Simulation summary

When CdRhNiPb (F-43m, #216) is calculated with HSE, the average DOS within approximately ±0.2 eV of the Fermi level is 0.481 states/eV per atom, the Fermi-surface average of vF is 7.185 10⁵ m/s, the stiffness matrix element C11 is 128.3 GPa, the stiffness matrix element C12 is 134.6 GPa and the stiffness matrix element C44 is 49.32 GPa. We ran GGA-PBEsol on Ta3VW4 (P4/mmm, #123) and found that its average volume per atom is 16.0 Å³/atom. We ran r²SCAN on Mg3STe2 (Imm2) and found that its theoretical direct band gap is 2.714 eV. We ran RPA@r2SCAN on SrZnO2 (R-3m, #166) and found that its enthalpy of formation is -2.19 eV per atom. We ran GGA-PBEsol on B1 NbC and found that its average volume per atom is 11.0 Å³/atom. When NbC (Fm-3m) is measured, the volume is 11.16 Å³/atom (diffraction). When Ta2Zr2CN (P3m1, #156) is calculated with PET-OMAD-S (machine-learned potential), the average volume per atom is 14.7 Å³/atom. When Cd3Zn3S4Te2 (P3m1) is calculated with PET-OMat-S (machine-learned potential), the lowest Γ-point phonon frequency excluding acoustic modes (imaginary reported as negative) is 22.30 cm⁻¹, the isotropic average of the lattice thermal conductivity tensor at 300 K is 4.821 W m-1 K-1, the lattice contribution to the thermal conductivity normal to the c axis at 300 K is 4.990 W m-1 K-1, the c-axis lattice thermal conductivity at 300 K is 4.484 W m-1 K-1 and the Tr(κL)/3 at 300 K with zero isotopic mass variance is 4.948 W m-1 K-1. We ran MACE-MPA-0 (machine-learned potential) on MgAgAuGeS4 (I-4, #82) (remark: doubtful: the cell and its end members may not have kept one structure) and found that its ΔH_mix relative to MgAg2GeS4 (I-4) and MgAu2GeS4 (I-4) is -2.826 meV/atom. When Hf2SbS (R3m, #160) is calculated with r²SCAN, the average DOS within approximately ±0.2 eV of the Fermi level is 0.572 states/eV per atom, the Fermi-surface average of vF is 5.165 10⁵ m/s, the free-carrier plasma energy averaged over all directions is 4.880 eV, the ωp (basal plane) is 4.844 eV, the bare c-axis plasma frequency ωp,c is 4.953 eV and the product of resistivity and electron mean free path, averaged over directions is 12.29 10⁻¹⁶ Ω m². When Hf2ZrSe6 (R-3, #148) is calculated with HSE06+D3(BJ), the average volume per atom is 23.7 Å³/atom. We ran AM05 on MnGaGe (Fmmm, #69) (remark: doubtful: the result may owe much to the strain of another method's geometry) and found that its max. atomic spin moment ms is 2.312 μB. Experiment gives MnGaGe (Cu2Sb type, P4/nmm) an ordered moment of 1.66 μB (for Mn, M(I) site). We ran GGA-PBEsol on Ga2SiSe (I-42d, #122) (remark: doubtful) and found that its mean electronic dielectric constant ε∞ is 13.24 and its static refractive index n(0) averaged over directions is 3.639. We ran r2SCAN+rVV10 on TaWIr6 (P4/mmm, #123) and found that its enthalpy of formation is -0.52 eV per atom. When CuHg2AlSeS3 (Cm, #8) is calculated with HSE, the electron band mass is 0.14 mₑ. When InGaN2 (P3m1, #156) is calculated with DFT-LDA, the theoretical direct band gap is 0.327 eV. Measurements on In0.5Ga0.5N (alloy, wurtzite, P63mc) find a band gap of 1.75 eV (film, 295 K, optical absorption). When Ti6Mo2CuNi3 (I4mm, #107) is calculated with AM05 (remark: doubtful: it includes the strain energy of another functional's geometry), the enthalpy of formation is -0.23 eV per atom. We ran HSE on TiWGe4 (F222, #22) and found that its theoretical bandgap energy is 0.00 eV. When MgLa2HfO6 (R-3, #148) (lattice parameters set to MgLa2GeO6 values) is calculated with r2SCAN+D3(BJ), the static dielectric constant is 26.4. When K2SeO4 (I4/mmm, #139) is calculated with DFT-LDA (remark: doubtful: the gap is so narrow that the bands may be crossed or inverted), the theoretical bandgap energy is 0.03 eV. We ran GGA-PBEsol on RbNa2Sc3Se6 (Cm, #8) and found that its theoretical bandgap energy is 1.27 eV. We ran GGA-PBEsol on Au4Ge4BiSb3 (P3m1) and found that its bulk modulus B is 70 GPa. When RhPdAs (P4/nmm, #129) is calculated with GGA-PBEsol, the bulk modulus B is 182 GPa. We ran GGA-PBEsol on Ti2AgAl3 (R-3m, #166) and found that its average volume per atom is 15.9 Å³/atom. When Mg4ZnTe5 (R3m, #160) is calculated with PET-MAD-S 1.6 (machine-learned potential), the lowest Γ-point phonon frequency excluding acoustic modes (imaginary reported as negative) is 23.99 cm⁻¹. We ran HSE on CdMg2S2Se (R3m) (at 4 GPa) and found that its theoretical bandgap energy is 2.71 eV. We ran GGA-PBEsol on RhNiAl2 (Cm) and found that its bulk modulus B is 180 GPa. We ran HSE on PdIn3Zn4 (P4/mmm) and found that its enthalpy of formation is -0.10 eV per atom. We ran GGA-PBEsol on LaZn3In (I4mm) and found that its ρ is 7.265 g/cm3, its average nearest-neighbour interatomic distance is 2.683 angstrom, its cell length a is 4.402 angstrom, its c-axis lattice parameter is 10.61 angstrom and its average distance from the La site to its 18 nearest neighbors is 3.477 angstrom. When Ag5Co (P4/mmm, #123) is calculated with GGA-PBEsol, the magnetization M is 0.00 Bohr magnetons per atom. We ran r²SCAN on In2Al5P3As4 (R3m, #160) (-4.5% [0001] uniaxial strain, lateral dimensions fixed) and found that its lowest Γ-point phonon frequency excluding acoustic modes (imaginary reported as negative) is 37.13 cm⁻¹, its mean electronic dielectric constant ε∞ is 8.316 and its static refractive index n(0) averaged over directions is 2.884. We ran DFT-LDA on NaLiRb2S2 (C2, #5) and found that its enthalpy of formation is -1.14 eV per atom. We ran TM on Ti3Al (I4/mmm, #139) (remark: doubtful: it includes the strain energy of another functional's geometry) and found that its enthalpy of formation is -0.26 eV per atom. In the lab, Ti3Al (ε) shows a formation enthalpy of -110 kJ/mol.